First-principles data

sX-LDA gives a two-dimensional (2D) nanosheet of Te2As2S (two layers, parallel, Te over S) an electron affinity of 4.26 eV.

DFT-r2SCAN predicts that BaSrRuNbO6 (F-43m) (1 + 1 superlattice) has a net magnetic moment of 0.10 μB per atom.

WC gives orthorhombic Cu2HgSbSe2S2 (Fmm2) (1 + 1 superlattice) a volume of 23.2 Å³ per atom.

EV93 predicts that trigonal ordered Hf0.5Ti0.5Cl3 (P-31m) (remark: doubtful: the k-mesh, or the interpolation on it, may be too coarse) has a net magnetic moment of 0.07 μB per atom.

DFT-PBEsol gives tetragonal Ti-Nb-Al compound TiNbAl2 (P4/mmm) (1 + 1 superlattice) a volume of 16.1 Å³ per atom.

DFT-r2SCAN gives trigonal NiPtO4 (nickel platinum oxide) (P-3m1) (4 + 4 superlattice) (remark: doubtful: it includes the strain energy of another functional's geometry) a formation energy of -0.62 eV per atom.

DFT-r2SCAN predicts that tetragonal CuPN2 (I-42d) has a hole mass (harmonic mean over directions) of 2.059 m_e.

BLYP gives tetragonal MgIr2CoC (magnesium iridium cobalt carbide) (P4/mmm) (remark: doubtful) a largest spin moment on one atom of 0.989 μB.

optPBE-vdW gives orthorhombic Mo-Fe-Co-Ir compound Mo2FeCoIr4 (Pmmm) (1 + 1 superlattice) a formation energy of -0.19 eV per atom.

DFT-HSE06 gives V2CoIrNi2Si6 (Pm) (1 + 1 superlattice) a density of 6.539 g/cm³, a mean distance to the nearest neighbour of 2.327 Å, a lattice constant a of 6.647 Å, a lattice constant b of 3.826 Å, a lattice constant c of 6.764 Å and a β of the conventional cell of 109.4 °.

In experiments on PtCo (P4/mmm), the net moment is 1.2 μB/atom. mBEEF predicts that L10 PtCo has a net magnetic moment of 1.19 μB per atom.

DFT-PBEsol gives Sn4SSeTe2 (R-3m) a volume of 27.8 Å³ per atom.